Simulation summary

With PBE+U, we obtain for KMnSO4 in Pnma a formation energy of -1.83 eV/atom.
Calculations on hexagonal FeNi$_{9}$ in P-6m2, No. 187 with EAM (force field) yield a lowest optical phonon at the zone centre (negative if imaginary) of 36.84 cm⁻¹.
With DFT (LDA), we obtain for Co2NiGe6 in P-3m1 a density of states within about 0.2 eV of the Fermi level of 0.319 states/eV per atom.
With GFN1-xTB (tight binding), we obtain for rhombohedral Co$_{2}$Ni$_{3}$Si$_{10}$ in R-3m, No. 166 (+0.5% [0001] uniaxial strain) a volume of 14.4 Å³/atom.
Calculations on orthorhombic Ba$_{2}$LaMn$_{3}$O$_{7}$ in Pmmm, No. 47 with PBE+U yield a magnetic moment of 1.07 μB/atom.
With DFT (PBE), we obtain for hexagonal BaZrSe$_{3}$ (at 2 GPa) a change in volume of -5.200 %.
Calculations on orthorhombic PdPtSn$_{8}$ in C222, No. 21 (+3% strain along the [100] axis, no transverse cell relaxation) with DFT (r2SCAN) yield a mean distance to the nearest neighbour of 2.826 Å, a shortest distance from Pd to its first shell of neighbours of 2.828 Å and a longest distance from Pd to its first shell of neighbours of 2.842 Å.
Calculations on triclinic H$_{2}$TeO$_{3}$ in P1, No. 1 with rev-vdW-DF2 yield a volume of 10.9 Å³/atom.
Calculations on rhombohedral MoReTe$_{4}$ in R3m, No. 160 with rev-vdW-DF2 yield a volume of 25.7 Å³/atom.
Calculations on Be in P63/mmc (+0.8% biaxial strain in the (0001) plane) with DFT (PBE) (remark: doubtful; without LO-TO splitting) yield a highest zone-center phonon of 786 cm-1.
With HSE06@PBE, we obtain for monoclinic InB$_{5}$As$_{6}$ in Cm, No. 8 a calculated band gap of 1.30 eV.
Experimentally, KBe2BO3F2 (R32) at ambient pressure has a refractive index of 1.4044 (at 400 nm, along c) and a size of the birefringence of 0.088 (at 400 nm, optically negative). With DFT (PBEsol), we obtain for rhombohedral KBe$_{2}$BO$_{3}$F$_{2}$ in R32, No. 155 (at 20 GPa) a lowest optical phonon at the zone centre (negative if imaginary) of 195.3 cm⁻¹, a mean electronic relative permittivity of 2.735, a long-wavelength refractive index (mean over directions) of 1.654 and a birefringence (extraordinary less ordinary index) of -0.040.